DFT results

Formula	Space group	Case	observed	Theory	Volume [Å³/atom]
CrMgSr3O6	C2/c	-	-	PBE+U	13.6
Pb3HfTi2O9	P4/mmm	-	-	PBE	13.1
Co4YLaP4	C2/m	-2% biaxial strain in the (001) plane	-	PBE	14.3
ZrHf3O8	P-4m2	at 12 GPa	-	PET-OMat-S (machine-learned potential)	10.7
WNbS4	P-6m2	-	-	rVV10	19.3
rutile FeF2	P42/mnm	-	volume = 12.17 Å³/atom (diffraction)	PBE	12.5
HfZr2N3	P-3m1	-	-	MACE-MPA-0 (machine-learned potential)	12.0
Ga4PAs3	Pc	+1% biaxial strain in the (010) plane	-	PET-OMat-S (machine-learned potential)	23.4
Mo2W	P-3m1	+2.4% biaxial strain in the (0001) plane	-	PET-OMat-S (machine-learned potential)	16.4
Al2Au2BaK	Cm	-	-	PBE	26.9
Ti3SrBa2O9	Amm2	-1.5% uniaxial strain along [100]	-	r2SCAN	12.6
TiN (titanium nitride)	-	-	volume = 9.51 Å³/atom (diffraction)	PBEsol	9.3
Ge2BiSbS5	Cm	-0.5% uniaxial strain along [001]	-	r2SCAN	24.9
HfPbBa2O6	Fm-3m	-	-	PW91	15.7
Co4Li4PAs3	Amm2	-	-	MACE-MPA-0 (machine-learned potential)	14.4
Pd3Cu3Sn2	R-3m	at 4 GPa	-	PBE	15.1